Crystal	Symmetry	Case	Method	Remark	Result	observed
Ba2LaFeO6	Fm-3m	-	DFT-r2SCAN	not the ground state	net moment 0.3 μB/atom	-
Ta<sub>4</sub>Ga<sub>2</sub>C	-	(100) surface slab, thickness: approx. 7 Å, indexing: ordered cell	rMS-RPBEl	-	density of states within about 0.2 eV of the Fermi level 0.623 states/eV per atom	-
Ta4Co5	-	(100) film, about 12 Å thick ({110} on the underlying cubic axes)	rev-vdW-DF2	-	work function 4.3 eV	-
scandium sesquisulfide	Fddd	Au dopant on a Sc site (site 1 of 2), 1/16 substitution	DFT-r2SCAN	-	substitution energy 6.7 eV	-
Ag	Fm-3m	Pt substituting for Ag, 6.25% Pt	DFT-r2SCAN	-	density of states within about 0.4 eV of the Fermi level 0.266 states/eV per atom	-
Cu<sub>2</sub>BSe<sub>3</sub>(1 0 0) surface	Cmc2<sub>1</sub>	film thickness 11.0 Å	DFT-PBEsol	-	density of states within about 0.2 eV of the Fermi level 0.607 states/eV per atom	-
TaMoN	P4/nmm	Sb dopant on a Mo site, 1/8 substitution	rev-vdW-DF2	-	density of states within about 0.4 eV of the Fermi level 0.300 states/eV per atom	-
Ca<sub>2</sub>MnTaO<sub>6</sub>	P2<sub>1</sub>/m	neutral vacant Ta site, 40-site supercell	DFT-HSE06	-	calculated widest gap near the Fermi level 0.849 eV; calculated gap between filled and empty levels 0.659 eV; net spin moment of the cell 11 μB; largest spin moment on one atom 2.992 μB	-
GeO2	C2/m	(100) surface, 13.7 Å film	DFT (LDA)	-	ionization energy 8.7 eV	-
SrPd<sub>2</sub>Sb<sub>2</sub>(1 0 0) surface	P4/nmm	film thickness 6.9 Å	r2SCAN+SOC	-	calculated band gap 0.0 eV	bulk SrPd2Sb2 (CaBe2Ge2 type, P4/nmm): band gap 0 eV (a metal, no gap)
Hf4C2AsS	P-6m2	-	DFT-HSE06	-	density of states within about 0.2 eV of the Fermi level 0.282 states/eV per atom	-
W3Mo	P4/nmm	(100) surface, 4.7 Å film	DFT-PBEsol	-	surface energy 4.2 J/m2	-
ZrCoSi	Pnma	-	DFT (LDA)	-	density of states within about 0.4 eV of the Fermi level 0.720 states/eV per atom	-
BaMgAsF	P4/nmm	-	DFT-HSE06	-	lattice constant a 4.393 Å; lattice constant c 9.645 Å; density 4.559 g/cm³; mean distance to the nearest neighbour 2.669 Å; shortest distance between two atoms 2.653 Å	a = 4.386, c = 9.592 Å (LaOAgS-type (1111) tetragonal, 293 K, powder XRD)
InPS<sub>2</sub>Se<sub>2</sub>(1 0 0) surface	C2	film thickness 8.8 Å	DFT-r2SCAN	doubtful: it includes the strain energy of another functional's geometry	surface energy 0.4 J/m2	-
ZrSn<sub>3</sub>S<sub>7</sub>Se	Pm	freestanding sheet, 2-layer slab	DFT (LDA)	-	cleavage energy 0.2 J/m2	-
Pd5Au4Bi	P4/mmm	-	SevenNet-l3i5 (machine-learned potential)	-	energy of formation -0.1 eV/atom	-
AgCu2O4	C2/c	Zn substituting for Cu, 1 in 8	AM05	doubtful: it includes the strain energy of another functional's geometry	substitution energy -0.7 eV	-
Hf<sub>3</sub>Sn<sub>2</sub>S<sub>2</sub>Se<sub>8</sub>	P-3m1	neutral vacant Se site (site 4 of 4), 45-site supercell	rVV10	doubtful	net spin moment of the cell 0.191 μB; largest spin moment on one atom 0.028 μB	-
TiAl<sub>3</sub>N<sub>4</sub>(1 0 0) surface	I4/mmm	film thickness 4.1 Å	DFT-r2SCAN	-	surface energy 1.5 J/m2	-
SrAuAg(11-20) surface	P-6m2	film thickness 11.8 Å	DFT-HSE06	-	work function 3.2 eV	-
Cu<sub>2</sub>HgGeSe<sub>3</sub>Te	Cm	Si dopant on a Ge site, 1/4 substitution	DFT-PBEsol	-	density of states within about 0.4 eV of the Fermi level 0.140 states/eV per atom	-
MnFeSi	P-62m	-	HSEsol	-	density of states within about 0.2 eV of the Fermi level 0.238 states/eV per atom; spin polarisation near the Fermi level -58.80 %; largest spin moment on one atom 3.431 μB	-
Rb<sub>2</sub>AsP<sub>2</sub>	Fmmm	neutral vacant Rb site (8-fold site), 50 atoms per supercell, pure elements as reference	MACE-MPA-0 (machine-learned potential)	-	defect formation energy 1.4 eV	-